{"compound": "Ta₂Mo", "space_group": "P4/mmm", "method": "r²SCAN", "cell volume per atom [A^3/atom]": 17.1}
{"compound": "SrZnO₂", "space_group": "R3̄m", "method": "r²SCAN", "cell volume per atom [A^3/atom]": 18.8, "measured": "SrZnO2 (Pnma): volume = 13.90 Å³/atom (diffraction)"}